Calculated properties

We ran r2SCAN meta-GGA on a neutral Ga vacancy ($\mathrm{V_{Ga}}$) (12-fold site) in Zr$_{3}$IrGa$_{5}$ (P31m) (periodic cell with 27 atoms) and found that its density of states within about 0.4 eV of the Fermi level is 0.371 states/eV per atom.

We ran r2SCAN meta-GGA on the (100) surface of ScMn2Al5 (I4/mmm) (5.9 Å film) and found that its net moment is 0.9 μB/atom.

When Mn$_{2}$Ga$_{2}$S$_{5}$ (P$\bar{3}$m1) is calculated with HSE06 hybrid DFT (remark: not the ground state), the computed widest gap near the Fermi level is 1.065 eV, the computed gap between filled and empty levels is 1.065 eV and the largest spin moment on one atom is 4.545 μB. In experiments on it, the band gap is 1.58 eV (powder, diffuse reflectance).

We ran DFT (PBEsol) on As substituting for Sn ($\mathrm{As_{Sn}}$) in Ca$_{2}$Pt$_{2}$Sn (C2/m) (sublattice concentration 1/6) and found that its substitution energy is -0.1 eV.

We ran vdW-DF on a neutral Y vacancy ($\mathrm{V_{Y}}$) (next to 5 Se and 1 Zn) in Y$_{4}$ZnSe$_{3}$ (I4/mmm) (periodic cell with 32 atoms) and found that its density of states within about 0.4 eV of the Fermi level is 0.540 states/eV per atom.

When As$_{2}$OS$_{2}$ (P1) is calculated with HSE06+D3, the lattice constant a is 4.471 Å, the lattice constant b is 5.581 Å, the lattice constant c is 8.927 Å, the density is 3.506 g/cm³, the mean distance to the nearest neighbour is 2.075 Å and the mean spacing of the layers is 5.111 Å.

We ran DFT (PBEsol) on ordered Sn$_{0.5}$Ge$_{0.5}$ (C2/m) and found that its density of states within about 0.4 eV of the Fermi level is 0.072 states/eV per atom.

When Ca$_{2}$MnI$_{6}$ (P$\bar{3}$1m) is calculated with rVV10, the bulk modulus is 17 GPa.

We ran PET-MAD-S 1.6+D3(BJ) (machine-learned potential) on a neutral Te vacancy ($\mathrm{V_{Te}}$) (site 3 of 4) in ordered Cd$_{0.25}$Hg$_{0.75}$Te (R3m) (32-atom supercell, referenced to the pure elements) and found that its defect formation energy is 2.0 eV.

When PtPdS4 (C2/m) is calculated with DFT-LDA (remark: doubtful: it relaxed to a cell whose proportions differ from the given one's by over 8%), the density of states within about 0.4 eV of the Fermi level is 0.285 states/eV per atom.

When a neutral Al vacancy ($\mathrm{V_{Al}}$) (next to 6 Al, 2 Au and 6 Pd) in Pd$_{5}$AuAl$_{6}$ (P2/m) (24-atom supercell, referenced to the pure elements) is calculated with SCAN (remark: doubtful: it includes the strain energy of another functional's geometry), the defect formation energy is 1.8 eV.

When neutral antisite I on the Cl sublattice ($\mathrm{I_{Cl}}$) in potassium iododichloride (R$\bar{3}$m) (periodic cell with 28 atoms) is calculated with r2SCAN meta-GGA, the computed widest gap near the Fermi level is 2.177 eV and the computed gap between filled and empty levels is 2.177 eV.

When Ta$_{5}$VFeIr (Pmm2) is calculated with HSE06 hybrid DFT, the density of states within about 0.4 eV of the Fermi level is 0.418 states/eV per atom and the energy of mixing from V6FeIr and Ta6FeIr in the Pm-3 structure is 31.50 meV/atom.

We ran HSEsol on a neutral Al vacancy in Ti2Al (P-62m) (36-atom cell) and found that its density of states within about 0.4 eV of the Fermi level is 0.537 states/eV per atom.

We ran HSE06+D3 on Mg$_{3}$H$_{4}$Si$_{2}$O$_{9}$ (P31m) and found that its computed band gap is 6.3 eV.

We ran HSE06 hybrid DFT on Ta substituting for Ti in Zn2TiO4 (P4322) (1 in 4) (remark: doubtful: it includes the strain energy of another functional's geometry) and found that its substitution energy is 1.6 eV.